Computed values

## Lu3FeN4 (Pmmm)
r2SCAN meta-GGA results
crystal density: 10.79 g/cm3
cohesive energy per atom: 6.15 eV per atom
N(EF): 0.011 per eV per atom

## TaPt3 (P21/m)
r2SCAN meta-GGA results
degree of current spin polarization (negative when minority-spin dominated): 0.0 %
ħω_p (minimum over directions): 2.00 eV
ħω_p (largest principal component): 3.00 eV
ρλ product: 28.4 10⁻¹⁶ Ω m²
best-axis resistivity scaling figure of merit ρ0 × λ: 22.9 10⁻¹⁶ Ω m²
ρλ along the worst axis: 45.6 10⁻¹⁶ Ω m²

## AgSbP14 (Pnma), temperature: 300
r2SCAN meta-GGA results
4-phonon to total scattering rate ratio for heat-carrying modes (phonon BTE, r2SCAN, 300 K): 10 %
r2SCAN BTE mean free path Λ50 at 50% thermal conductivity accumulation at 300 K: 21.7 nm

## CaF2-type CoSi₂
r2SCAN meta-GGA results
volume: 12.5 Å^3/atom
experiment: volume = 12.87 Å³/atom (diffraction)

## V₃ReOs (#160)
r2SCAN meta-GGA results
formation energy from the elements: -0.41 eV per atom

## BC₂N (#25)
time-dependent LDA results
position of the main maximum of −Im(1/ε) in TD-DFT: 33.2 eV

## CaBi (#194)
DFT (PBEsol) results
formation energy from the elements: -0.80 eV per atom

## LiHF₂ (#166)
the Bethe-Salpeter equation for an X-ray absorption spectrum (on r2SCAN's bands) results
X-ray absorption cross section at the first maximum of the lithium K edge from the Bethe–Salpeter equation: 8.100 Mb

## Ga₄P₄Se₃S₁₃ (#1)
r2SCAN+rVV10 results
average effective mass of the heavier carrier: 1.27 m_e
⟨m*⟩(heavier carrier)/⟨m*⟩(lighter carrier): 1.00

## LiCuS (#67)
the Wannier-Mott model (on r2SCAN's masses and permittivity) results
Wannier-Mott exciton binding energy: 0.178 eV
exciton Bohr radius (Wannier-Mott model): 7.5 angstrom

## CsIn₄SbAs (#119), spin polarization neglected
r2SCAN meta-GGA results
formation energy from the elements: -0.27 eV per atom

## TeBr2Cl2 (I-42m)
HSE06 hybrid DFT results
calculated direct band gap: 3.62 eV

## Sc3MnC4 (Immm)
r2SCAN meta-GGA results
formation energy from the elements: -0.55 eV per atom

## MgNiGa₅ (#123)
r2SCAN meta-GGA results
net spin moment: 0.00 Bohr magnetons per atom

## Sc6ReSb2 (P-62m)
DFT (PBE) results
crystal density: 5.68 g/cm3
ΔE vs. competing phases: -26 meV/atom
cohesive energy per atom: 4.82 eV per atom
N(EF): 0.55 per eV per atom

## TaW2SbS6 (C2/m), no spin
optB86b-vdW results
volume: 19.8 Å^3/atom